Computed values

crystal & symmetry & system & functional & result & experiment \\
\hline
rhombohedral MgPdAu$_{4}$Zn$_{4}$ & R$\bar{3}$m, #166 & (11$\bar{2}$0) surface plane & RPBE & adsorption energy of atomic hydrogen at the GGA-RPBE level 0.16 eV; ΔE$_{ads}$(CO) at the RPBE level -0.55 eV; H adsorption energy minus CO adsorption energy (RPBE) 0.71 eV & - \\
tetragonal BaBe$_{4}$Si$_{3}$ & P4/mmm, #123 & - & r2SCAN & total magnetic moment per atom 0.00 μB per atom & - \\
tetragonal Th$_{2}$Ge & I4/mcm, #140 & (101) surface plane & PBE & WF 3.04 eV & - \\
trigonal K$_{3}$Br$_{2}$Cl & P$\bar{3}$m1, #164 & - & r2SCAN & enthalpy of formation -2.07 eV atom⁻¹ & - \\
tetragonal Rb$_{2}$Na$_{5}$O$_{2}$Cl$_{3}$ & I4/mmm, #139 & - & r2SCAN & enthalpy of formation -1.73 eV atom⁻¹ & - \\
cubic SrPd$_{3}$H & Pm$\bar{3}$m, #221 & - & r²SCAN+rVV10 & enthalpy of formation -0.40 eV atom⁻¹ & - \\
Cs₃LuAs₂ & No. 72 & - & HSE06 & calculated minimum vertical gap between the valence and conduction bands 1.29 eV & - \\
LuPt2Si2 & C2/m & - & r2SCAN & energy above the lowest-energy combination of other phases 31 meV atom⁻¹; N(E$_{F}$) 0.28 per eV per atom & - \\
HfO$_{2}$:Ta,Sc with a 3-fold V$_{O}$ beside both dopants (Δμ(O) = −4 eV) & - & - & VASP (PBEsol, Makov-Payne) & first-electron thermal trap depth below the CBM 1.37 eV; relaxation energy for the first trapped electron 1.12 eV; optical detrapping energy of the first captured electron 2.48 eV; effective correlation energy U 0.192 eV; E$_{B}$ 0.574 eV & - \\
trigonal CsDy(SO$_{4}$)$_{2}$ & P$\bar{3}$m1, #164 & - & r2SCAN & volume per atom 18.5 Å³/atom & - \\
tetragonal YFeRhSi$_{2}$ & I$\bar{4}$m2, #119 & (103) surface plane, spin-paired calculation & r²SCAN+rVV10 & surface energy 2.13 J/m2 & - \\
tetragonal LiOsP & P4/nmm, #129 & (001) surface plane & r²SCAN+rVV10 & surface energy 0.51 J/m2 & - \\
trigonal TaIr$_{3}$Sn$_{5}$ & P3m1, #156 & - & r2SCAN & calculated band gap 0.00 eV & - \\
trigonal Cd$_{3}$PCl$_{3}$ & P$\bar{3}$m1, #164 & - & HSE06 & calculated band gap 2.91 eV & Cd3PCl3 (phase not stated): optical gap 2.7 eV (UV-visible absorption) \\
NbN on 1.4 nm HfO2 and 0.8 nm SiO2, cap plane with 1 Al, oxygen plane with 3 N, contact plane with 4 W, second plane with 4 C & - & - & VASP (PBE) & threshold voltage V$_{th}$ 0.147 V; log10 of the gate leakage J$_{leak}$ -2.06 A/cm²; channel sheet charge density 8.44 10¹²/cm²; effective work function of the gate electrode (Φ$_{m}$,eff) 4.35 eV & - \\
CuI–CuBr alloy (20% CuBr) doped with Zn to 10^16.5 cm⁻³ and grown at 350 °C at anion share 0.81 & - & - & VASP (PBEsol with hybrid band edges) & log10 hole carrier concentration (cm-3) 18.93; acceptor level measured from the valence-band edge 0.167 eV; log10 of the number of compensating elementary charges per cm³ 18.41 & - \\
cubic K2SiF6 & Fm-3m & - & an estimate of Eu²⁺'s light (r²SCAN+U ΔSCF and a learned potential's force constants) & predicted Stokes shift ΔS for Eu²⁺ 0.18 eV; estimated Eu²⁺ emission bandwidth at 300 K 164 meV & - \\
ZrAlSb & P4/nmm & (001) surface & PET-MAD & MLIP transition-state energy for H$_{2}$ dissociation on MLIP-relaxed structures 1.48 eV; machine learning force field (MLFF) energy of nondissociative H$_{2}$ adsorption at MLFF-relaxed geometries -0.17 eV; H$_{2}$ dissociation final-state energy E$_{FS}$ (adjacent fragments, ML potential energies and geometries) 0.60 eV & - \\
BAs grown in a hydrogen ambient (10^−1 bar, 850 °C, anion share 0) with Si at a doping level of 10^17.4 cm⁻³ and given a post-growth anneal at 600 °C & - & - & HSE (25% exact exchange, 33% in cubic BN) & acceptor level measured from the valence-band edge 0.0466 eV & - \\
LaNi2Cu3 & P6/mmm & (11-21) surface, no spin & r2SCAN & surface energy 1.52 J/m2 & - \\
MoSe$_{2}$ (dopant: As, doping density: 10^15.8/cm³, growth: 1100 °C at anion share 0.4) & - & - & VASP (PBEsol) & log10 hole carrier concentration (cm-3) 15.79; thermodynamic supersaturation -1.30 eV & - \\
HO–Si–Si(O)–CN dimers at +1% strain & - & - & r²SCAN ΔSCF with a full core hole & right-atom Si 2p BE shift 0.94 eV & - \\
KPtBr₃ & No. 14 & - & HSE06 & calculated minimum vertical gap between the valence and conduction bands 2.81 eV & - \\
monoclinic SiB$_{2}$O$_{5}$ & C2, #5 & - & evGW0 & calculated band gap 10.23 eV & - \\
tetragonal PbHfO$_{4}$ & P$\bar{4}$2$_{1}$m, #113 & - & r²SCAN+rVV10 & theoretical density 9.43 g/cm3; cohesive energy (E$_{coh}$) 5.92 eV atom⁻¹ & - \\
Ca3GeO4Cl2 & Pnma & - & DD-r²SCANH with spin-orbit coupling & excess of the smallest direct bandgap over the fundamental bandgap at the DD-r2SCANH level 0.00 eV & - \\
Si: silicon with 1 H added and 2 Si removed, in charge state −1, structure d4596a & - & - & our DFT code (PBEsol) & ΔE vs. initial structure -0.32 eV & - \\
SrCdOS & P63mc & - & r²SCAN, with faces that PET-OMat relaxed and DFT didn't & formation energy ΔE$_{f}$ of a 5 nm nanocrystal, based on slabs optimized with a machine-learning force field alone -1.804 eV atom⁻¹ & - \\
cubic LaNi$_{4}$In & F$\bar{4}$3m, #216 & - & r2SCAN & volume per atom 15.2 Å³/atom & - \\
Al$_{3}$Li containing 4.8% beryllium in place of lithium & - & - & PBE & antiphase boundary energy on the slip plane 79 mJ/m²; anti-phase boundary (APB) energy on the cross-slip plane 59 mJ/m²; relative change in unit-cell parameter caused by the solute -0.619 %; site-exchange energy 0.00 eV & - \\
tetragonal NaMgAs & P4/nmm, #129 & hydrogen in an interstitial position (H$_{\mathrm{i}}$) & r²SCAN+rVV10, against HSE06's band edges & donor depth below E$_{c}$ 0.74 eV; H$_{i}$ acceptor level above the VBM 1.08 eV; deepest defect energy level (above the VBM or below the CBM, whichever is closer) 0.74 eV & - \\
Br|Si4|H at −2.5% strain with 22×10¹² electrons per cm² & - & - & VASP (PBE, rigid bands) & Stark-effect gap shift ΔE$_{g}$ 29 meV; gate voltage V$_{g}$ 1.73 V; capacitance-equivalent thickness t$_{CET}$ 1.47 nm & - \\